Simulation summary

| Compound | Space group | System | Functional | Calculated band-gap energy [eV] | experiment |
|---|---|---|---|---|---|
| TcSi | No. 221 | - | PBEsol | 0.00 | - |
| LiLuTe₂ | No. 166 | - | HSE06 | 1.66 | - |
| Sr₃Ti₃O₆(BO₃)₂ | No. 189 | - | r²SCAN | 2.76 | - |
| Al2CF2 | P3m1 | - | HSE06 | 1.84 | - |
| LiBiO2 | Pnma | - | r2SCAN+D4 | 1.54 | - |
| thorium nitride bromide (ThNBr) | No. 129 | - | DD-r2SCANH with spin-orbit coupling | 4.01 | - |
| Pb2TeI2 | P-3m1 | - | HSE06 | 1.74 | - |
| Cs₂YF₅ | No. 123 | - | HSE06 | 8.19 | - |
| RbNH₂SO₃ | No. 61 | - | HSE06 | 7.19 | - |
| Li₄Ba₃SrF₁₂ | No. 229 | - | DD-r2SCANH with spin-orbit coupling | 11.72 | - |
| Cs₂SnI₂Cl₂ | No. 42 | - | DD-r2SCANH with spin-orbit coupling | 2.77 | Cs2SnI2Cl2 (I4/mmm): optical gap 2.62 eV (powder, diffuse reflectance) |
| ScAl₃C₃ | No. 194 | start: HSE06 | GW (G0W0@HSE06) | 1.13 | - |
| LiAlCl4 | Cmcm | - | r2SCAN+rVV10 | 5.96 | - |
| SrTa₂Cl₁₂ | No. 122 | - | HSE06 | 4.03 | - |
| AlAsO4 | I-4 | - | HSE06 | 6.58 | - |
| NaSbB6O12 | P-3 | - | HSE06 | 6.68 | - |
| iron sulfarsenide (FeAsS) | No. 4 | - | r²SCAN | 0.85 | FeAsS (P21/c): band gap 0.78 eV |
| Cs₂HgPdBr₆ | No. 139 | - | HSE06 | 1.73 | - |
| RbCuSe | Cmcm | - | DD-r2SCANH with spin-orbit coupling | 3.37 | - |
| BeV₂O₆ | No. 15 | - | DD-r2SCANH | 5.51 | - |
| ZnGaGeP₃ | No. 8 | - | HSE06 | 1.17 | - |
| Ba5Al5Pb | P-6m2 | - | r²SCAN | 0.00 | - |
| Tl₃I₂Br | No. 65 | - | HSE06 | 1.95 | - |
| Y₂Pt₂O₇ | No. 227 | - | DD-r2SCANH with spin-orbit coupling | 3.21 | - |
| La₃Th₂Sn₃C | No. 193 | - | r2SCAN+rVV10 | 0.00 | - |
| GeSeF₂ | No. 119 | - | r2SCAN+D4 | 0.00 | - |
| K₃TlF₄ | No. 221 | - | DD-r2SCANH with spin-orbit coupling | 6.24 | - |
| ordered In₀.₅Al₀.₅F₂ | No. 15 | - | r2SCAN+rVV10 | 2.65 | - |
| Ba₂ZrTiO₆ | No. 38 | - | DD-r2SCANH with spin-orbit coupling | 5.09 | Ba2ZrTiO6 (alloy, Pm-3m): band gap 3.3 eV (diffuse reflectance) |
| tausonite (strontium titanium oxide) | - | - | HSE06 | 3.34 | band gap 3.3 eV (perovskite) |
| Zr3V3Ga8 | Immm | - | r²SCAN | 0.00 | - |
| BaPtGa | No. 62 | - | PBE | 0.00 | - |